- monoclinic samarium phosphate in P21/c: r2SCANh formation energy per atom -3.31 eV atom⁻¹; vs measured: formation enthalpy -1966 kJ/mol (monazite, powder, 298.15 K, high temperature drop solution calorimetry)
- orthorhombic yttrium fluoride in Pnma: RPBE formation energy per atom -3.98 eV atom⁻¹; vs measured: formation enthalpy -1718 kJ/mol (at 298 K)
- tetragonal Hf2Au in I4/mmm, on the r2SCAN structure: RPA formation energy per atom -0.43 eV atom⁻¹
- fluorite-type lutetium dihydride: HSE06+D3 formation energy per atom -0.80 eV atom⁻¹; vs measured: formation enthalpy -208 kJ/mol
- samarium aluminate perovskite: r²SCAN formation energy per atom -3.62 eV atom⁻¹; vs measured: formation enthalpy -1790 kJ/mol, or -3.7104 eV/atom (perovskite, 298 K)
- monoclinic sodium trititanate in P21/m: PET-MAD (a learned potential that was trained on r2SCAN), at its own relaxed structure and not DFT's formation energy per atom -3.03 eV atom⁻¹; vs measured: formation enthalpy -3479.8 kJ/mol (monoclinic, 298.15 K)
- monoclinic GeP in C2/m: vdW-DF3-opt2 formation energy per atom -0.01 eV atom⁻¹; vs measured: formation enthalpy -21 kJ/mol (298.15 K)
- A15 triniobium aluminide in Pm-3n: HSE06+D3 formation energy per atom -0.23 eV atom⁻¹; vs measured: formation enthalpy -77 kJ/mol (powder, 298 K, Knudsen effusion vapour pressure)
- cubic perovskite thallium manganese chloride: rVV10 formation energy per atom -1.24 eV atom⁻¹
- BiO(IO3) in Pca21: HSE06 formation energy per atom -0.63 eV atom⁻¹
- cubic urania: rev-vdW-DF2 formation energy per atom -3.44 eV atom⁻¹; vs measured: formation enthalpy -256.6 kcal/mol, or -3.709 eV/atom (298 K, combustion calorimetry)
- monoclinic Tl2Hg3Se4 in C2/c: r2SCAN+rVV10, corrected for spin-orbit coupling formation energy per atom -0.31 eV atom⁻¹
- tetragonal LiBa4Ga5Se12 in P-421c: revPBE+D3 formation energy per atom -1.24 eV atom⁻¹
- SnNb2O6 in C2/c: PBEsol formation energy per atom -2.44 eV atom⁻¹
- orthorhombic BaLa2In2Se7 in Pbam: LAK formation energy per atom -1.66 eV atom⁻¹
- spinel manganese thiochromite: rev-vdW-DF2 formation energy per atom -0.76 eV atom⁻¹
- Magnéli phase tetravanadium heptoxide: r²SCAN formation energy per atom -2.69 eV atom⁻¹; vs measured: formation enthalpy -2663.6 kJ/mol (298 K)
- zabuyelite (Li2CO3) in C2/c: r²SCAN formation energy per atom -2.02 eV atom⁻¹; vs measured: formation enthalpy -1200 kJ/mol (thermochemical compilation)
- cubic Co2FeSi in Fm-3m: vdW-DF2 formation energy per atom -0.15 eV atom⁻¹; vs measured: formation enthalpy -154 kJ/mol (powder, 298 K, high-temperature direct synthesis calorimetry)
- wurtzite-derived beryllium silicon nitride: optB86b-vdW formation energy per atom -1.37 eV atom⁻¹
- half-Heusler HfPdSn in F-43m: PET-OMat (a learned potential that was trained on PBE), at its own relaxed structure and not DFT's formation energy per atom -0.72 eV atom⁻¹
- Ni4B3 in Pnma: r2SCAN+D3 formation energy per atom -0.30 eV atom⁻¹; vs measured: formation enthalpy -179.1 kJ/mol (orthorhombic, 298 K)
- brannerite-type magnesium metavanadate: r2SCAN+D4 formation energy per atom -2.71 eV atom⁻¹; vs measured: formation enthalpy -2200.5 kJ/mol (298 K)
- trigonal Pt2Al3 in P-3m1: LAK formation energy per atom -1.04 eV atom⁻¹; vs measured: formation enthalpy -475 kJ/mol (quoted from the de Boer and Pretorius compilations)
- Y3Ga5O12 in Ia-3d: revTPSS formation energy per atom -2.60 eV atom⁻¹
- orthorhombic GdNi in Cmcm, on the r2SCAN structure: RPA formation energy per atom -0.37 eV atom⁻¹; vs measured: formation enthalpy -60 kJ/mol (by direct synthesis calorimetry)
- L12 scandium trialuminide: LDA formation energy per atom -0.50 eV atom⁻¹; vs measured: formation enthalpy -174 kJ/mol (L12 ordered cubic, 300 K)
- tetragonal lanthanum oxytelluride in I4/mmm: revTPSS formation energy per atom -3.07 eV atom⁻¹
- orthorhombic Ba3P3O10Cl in Pca21: BEEF-vdW formation energy per atom -2.75 eV atom⁻¹
- rhombohedral cesium germanium tribromide in R3m: vdW-DF2 formation energy per atom -1.24 eV atom⁻¹
- B2 YMg in Pm-3m: r2SCANh formation energy per atom -0.11 eV atom⁻¹; vs measured: formation enthalpy -25.2 kJ/mol (powder)
- CoP3 in Im-3: PBEsol formation energy per atom -0.63 eV atom⁻¹; vs measured: formation enthalpy -48.9 kcal/mol (298 K)